DFT results

Formula, Space group, Method, Volume [Å³ per atom], experimental value
PdSe, P63/mmc, DFT-r2SCAN, 18.4, "PdSe (P42/mbc): volume 19.50 Å³/atom (153 K, diffraction)"
ordered Pb3SnTe1.5S2.5, Cm, DFT-PBEsol, 28.4, -
Co2LaPSi, I4mm, DFT-r2SCAN, 15.8, -
In3Se2S2, P-1, PET-OMat-S (machine-learned potential), 24.9, -
BaPt2Cu3, P6/mmm, DFT-PBEsol, 17.3, -
Ga2AlAs3, I-4m2, DFT (LDA), 22.4, -
CdSn5Te6, C2/m, PET-MAD-S 1.6 (machine-learned potential), 31.8, -
MgNi5P2, Immm, DFT-PBEsol, 12.0, -